Formula	Space group	System	measured	Theory	Remark	Result
cubic Ba2FeBiO6 (110)	Fm-3m	11.7 Å slab	-	r2SCAN+rVV10	not the ground state	near-Fermi-level density of states (DOS, window half-width ≈ 0.2 eV) 0.045 states/eV per atom; near-E_F spin polarization 84.17 %; largest local spin magnetic moment μ_spin 2.871 μB
MgZrNi2	-	thin film exposing the (010) face, thickness: approx. 10 Å, indexing: ordered cell	-	HSE12s	-	calculated bandgap energy 0.00 eV
orthorhombic Ca2MgTe3	Immm	-	-	r2SCAN	-	absorption edge at α = 10 μm⁻¹ 3.269 eV; reflectance (589 nm) 22.89 %; n(589 nm) 2.834; extinction coefficient at 589 nm 0.000; n(193 nm) 1.554; extinction coefficient at 193 nm 2.378
trigonal SrBeSbH	P3m1	tin substitutional on antimony, substitution level 1/9	-	PET-OMat-S+D3(BJ) (machine-learned potential)	-	energy of substitution 1.25 eV
orthorhombic Mo6Ag (010)	Fmmm	11.0 Å slab	-	r2SCAN	-	near-Fermi-level density of states (DOS, window half-width ≈ 0.2 eV) 0.689 states/eV per atom
TiNi4P2	P42/mnm	(001) surface, 5.3 Å film	-	HSE06	-	calculated bandgap energy 0.00 eV
trigonal MgBe2N2 (10-11)	P-3m1	6.8 Å slab	-	PBEsol	-	CBM depth below vacuum 1.36 eV
monoclinic Cu2CdSiS2Se2	C2	antimony substitutional on cadmium, substitution level 1/4	-	RS-DDH	doubtful: the k-mesh, or the interpolation on it, may be too coarse	calculated largest gap near E_F 0.406 eV; net spin magnetic moment per cell 0.500 μB; largest local spin magnetic moment μ_spin 0.151 μB
Ag4Zn2Ga5	C2/m	-	-	PET-OMAD-S (machine-learned potential)	without LO-TO splitting	top zone-centre optical mode 186 cm-1
monoclinic Pt2SSe2Te	P21	isolated sheet, 4 monolayers	-	r2SCAN	-	hole eff. mass (directional harmonic avg.) 0.816 m₀
rhombohedral Mg8LaSb6	R-3	-	-	PBEsol	-	wavenumber of the lowest-lying optical phonon at the Brillouin zone centre (negative if imaginary) 58.19 cm-1
cubic Ba4SrB3N6	Im-3m	neutral nitrogen vacancy, cell size N_atoms = 28	-	SCAN+rVV10	-	near-Fermi-level density of states (DOS, window half-width ≈ 0.4 eV) 0.410 states/eV per atom
monoclinic MgMnBi2S4Br2 (100)	C2/m	12.5 Å slab	-	HSE06	not the ground state	E_vac − E_VBM 5.18 eV
Ti3PtO	I4/mcm	neutral Ti vacancy (14-fold site), 40-atom cell, from the pure elements	-	optB88-vdW	doubtful: it includes the strain energy of another functional's geometry	defect formation energy 1.04 eV
SnTeS4	-	neutral antisite tellurium on the sulfur sublattice (next to 1 Sn and 2 Te) in a sheet, 36-atom simulation cell, with respect to the elemental phases	-	HSE06	doubtful: it includes the strain energy of another functional's geometry	defect formation energy 0.12 eV
GeBi2S4	R-3m	sheet, 1 layer	-	rVV10	-	calculated direct band gap 1.327 eV
Nb2CN	Imm2	-	-	HSE06	doubtful: it includes the strain energy of another functional's geometry	E_form -0.81 eV atom⁻¹
orthorhombic Ag2HgSI2	Cmc21	-	volume 30.60 Å³/atom (diffraction)	PET-OMat-S (machine-learned potential)	-	atomic volume 32.9 Å³ per atom
tetragonal strontium titanium trioxide	-	molybdenum substitutional on strontium, substitution level 1/8	-	r2SCAN	-	unit-cell edge length a 5.497 Å; cell parameter along the c axis 7.791 Å; ⟨d⟩ from the doped site to its 12 NNs 2.690 Å; relative change in volume per atom -1.230 %
monoclinic Ni4AgCu4Sn3	Cm	gallium substitutional on tin (next to 2 Ag, 6 Cu and 4 Ni), substitution level 1/9	-	r2SCAN	-	unit-cell edge length a 13.77 Å; b lattice parameter 3.695 Å; cell parameter along the c axis 7.760 Å; ⟨d⟩ from the doped site to its 12 NNs 2.649 Å; relative change in volume per atom -1.307 %
Sr4CaS5	I4/mmm	(100) surface, 4.2 Å film	-	BLYP	-	CBM depth below vacuum 1.84 eV
monoclinic ScBi3O6	P21/c	hafnium substitutional on bismuth (6-fold site), substitution level 1/12	-	r2SCAN+rVV10	-	net spin magnetic moment per cell 1 μB; largest local spin magnetic moment μ_spin 0.216 μB
scheelite-type CsTcO4	I41/a	(001) surface, 13.9 Å film	-	HLE16	-	CBM depth below vacuum 5.61 eV
Ga2VPO8	P-4	-	-	r2SCAN	doubtful	hole eff. mass (directional harmonic avg.) 8.590 m₀